Calculated properties

| Formula | Space group | System | Method | Remark | Result | measured |
|---|---|---|---|---|---|---|
| ordered Nb3In0.5Ga0.5 | Pm-3 | +2.4% [111] uniaxial strain, lateral dimensions fixed | optB88-vdW | doubtful: the cells may differ in a second way, such as a distortion that only some of them made, so their differences needn't come from the stated change | density of states N(E) averaged over approximately E_F ± 0.2 eV 1.385 states/eV per atom | - |
| ordered Hf0.5Zr1.5NiGeSi | Cm | pressurized to 2.5 GPa | LDA | - | density of states N(E) averaged over approximately E_F ± 0.2 eV 0.577 states/eV per atom | - |
| TaS2 (tantalum disulphide) | R3m | pressurized to 6 GPa | LDA | - | density of states N(E) averaged over approximately E_F ± 0.2 eV 0.715 states/eV per atom; mean carrier speed at the Fermi energy 3.126 10⁵ m/s | - |
| In3Te2 | R-3m | pressurized to 3 GPa | HSE | - | density of states N(E) averaged over approximately E_F ± 0.2 eV 0.287 states/eV per atom | - |
| Ti3SbO2 | P-3m1 | pressurized to 12 GPa | HSE | - | density of states N(E) averaged over approximately E_F ± 0.2 eV 0.506 states/eV per atom | - |
| FePt3 | P4/mmm | - | WC | not the ground state | density of states N(E) averaged over approximately E_F ± 0.2 eV 1.093 states/eV per atom; mean carrier speed at the Fermi energy 3.975 10⁵ m/s; degree of spin polarisation around E_F 7.16 %; maximum spin magnetic moment on a single atom 2.871 μ_B; orbital part of the moment on the most strongly magnetic element 0.081 μ_B | FePt3 (Pm-3m): ordered moment 3.3 μB (for Fe) |
| Ti2MoNi | P4/mmm | with the lattice vectors of Ti2MoPd | GGA-PBEsol | - | density of states N(E) averaged over approximately E_F ± 0.2 eV 0.956 states/eV per atom; mean carrier speed at the Fermi energy 2.922 10⁵ m/s | - |
| SrPdCuZn | R3m | with the lattice vectors of SrNiCuZn | optB88-vdW | - | density of states N(E) averaged over approximately E_F ± 0.2 eV 0.377 states/eV per atom; mean carrier speed at the Fermi energy 6.496 10⁵ m/s | - |
| Co3Ni | R-3m | biaxially strained by -3% in the (0001) plane | AM05 | - | density of states N(E) averaged over approximately E_F ± 0.2 eV 1.040 states/eV per atom; mean carrier speed at the Fermi energy 3.243 10⁵ m/s; degree of spin polarisation around E_F -63.13 %; maximum spin magnetic moment on a single atom 1.532 μ_B; strain energy E_s 34.43 meV/atom; ⟨σ_∥⟩ (tension positive) -19.41 GPa | - |
| In2AsB2P5 | I-4m2 | - | GGA-PBEsol | - | density of states N(E) averaged over approximately E_F ± 0.2 eV 0.414 states/eV per atom | - |
| La4IrRh3Au2 | Cm | under uniaxial strain of +2.25% in the [100] direction | HISS+SOC | - | density of states N(E) averaged over approximately E_F ± 0.2 eV 0.458 states/eV per atom | - |
| BaMg2Au2 | I4/mmm | - | WC | - | density of states N(E) averaged over approximately E_F ± 0.2 eV 0.466 states/eV per atom | - |
| MnTe (manganese monotelluride) | P4/nmm | - | rev-vdW-DF2 | not the ground state | density of states N(E) averaged over approximately E_F ± 0.2 eV 0.857 states/eV per atom; degree of spin polarisation around E_F 37.42 %; maximum spin magnetic moment on a single atom 1.739 μ_B | MnTe (hexagonal NiAs type, P63/mmc): ordered moment 4.8 μB (for Mn, neutron diffraction) |
| Y3CoTe | P2_1/m | - | r²SCAN | - | density of states N(E) averaged over approximately E_F ± 0.2 eV 0.633 states/eV per atom | - |
| In2Ga3As2Bi3 | Imm2 | under biaxial strain of +1.5% in the (001) plane, other dimensions fixed | GGA-PBEsol | - | density of states N(E) averaged over approximately E_F ± 0.2 eV 0.122 states/eV per atom; strain energy E_s 3.974 meV/atom; ⟨σ_∥⟩ (tension positive) 1.439 GPa | - |
| NiCu4 | I4/mmm | - | LAK | - | density of states N(E) averaged over approximately E_F ± 0.2 eV 0.467 states/eV per atom | - |
| Gd2B3C2 | Cmmm | under uniaxial strain of +0.75% in the [001] direction | r²SCAN | - | density of states N(E) averaged over approximately E_F ± 0.2 eV 0.258 states/eV per atom; degree of spin polarisation around E_F 4.88 %; maximum spin magnetic moment on a single atom 6.841 μ_B | - |
| CaAgAs | P-6m2 | - | GAM | - | density of states N(E) averaged over approximately E_F ± 0.2 eV 0.094 states/eV per atom | - |
| CuSiS2Se | C2/m | biaxially strained by +3.6% in the (001) plane | EV93 | - | density of states N(E) averaged over approximately E_F ± 0.2 eV 0.679 states/eV per atom | - |
| TiTaMn4 | F-43m | - | WC | - | density of states N(E) averaged over approximately E_F ± 0.2 eV 1.299 states/eV per atom; degree of spin polarisation around E_F 20.42 %; maximum spin magnetic moment on a single atom 0.803 μ_B | - |
| LaPtAlO6 | P312 | - | optB88-vdW | - | density of states N(E) averaged over approximately E_F ± 0.2 eV 0.892 states/eV per atom | - |
| MgIr2Pb2 | Pmmn | - | r2SCAN+rVV10+SOC | - | density of states N(E) averaged over approximately E_F ± 0.2 eV 0.428 states/eV per atom | - |
| La6GePb2 | Amm2 | - | LDA | - | density of states N(E) averaged over approximately E_F ± 0.2 eV 0.915 states/eV per atom | - |
| ordered Sn0.5Ge0.5 | C2/m | - | LDA | - | density of states N(E) averaged over approximately E_F ± 0.2 eV 0.442 states/eV per atom | - |
| Ni2AuZn | I4/mmm | -0.75% biaxial strain in the (001) plane | r2SCAN-L | doubtful: the average over energy may be far from the value at the Fermi level itself, and can even change the other way | density of states N(E) averaged over approximately E_F ± 0.2 eV 0.894 states/eV per atom | - |
| PtO | Fm-3m | - | OFR2 | - | density of states N(E) averaged over approximately E_F ± 0.2 eV 0.564 states/eV per atom; mean carrier speed at the Fermi energy 7.971 10⁵ m/s; structural energy difference relative to the P42/m form 740.7 meV/atom | - |
| Sb3S4 | R-3m | - | r2SCAN+D3(BJ) | - | density of states N(E) averaged over approximately E_F ± 0.2 eV 0.365 states/eV per atom | - |
| Hf2SnO | Fdd2 | pressurized to 4 GPa | MS-PBEl | - | density of states N(E) averaged over approximately E_F ± 0.2 eV 0.267 states/eV per atom | - |
| MgTi3Fe4 | R-3m | - | LDA | - | density of states N(E) averaged over approximately E_F ± 0.2 eV 1.012 states/eV per atom; degree of spin polarisation around E_F -62.46 %; maximum spin magnetic moment on a single atom 0.618 μ_B | - |
| Mg2Au3Ag4 | C2/m | at 10 GPa | GGA-PBEsol | - | density of states N(E) averaged over approximately E_F ± 0.2 eV 0.227 states/eV per atom | - |
| NiAuIn | Imma | under uniaxial strain of +1.6% in the [010] direction | GGA-PBEsol | - | density of states N(E) averaged over approximately E_F ± 0.2 eV 0.455 states/eV per atom; strain energy E_s 0.884 meV/atom; uniaxial normal stress (compression negative) 1.139 GPa | - |
| La2Ni4CuSi3 | P-4m2 | -0.5% biaxial strain in the (110) plane | r²SCAN | - | density of states N(E) averaged over approximately E_F ± 0.2 eV 0.642 states/eV per atom; strain energy E_s 0.172 meV/atom; ⟨σ_∥⟩ (tension positive) -0.475 GPa | - |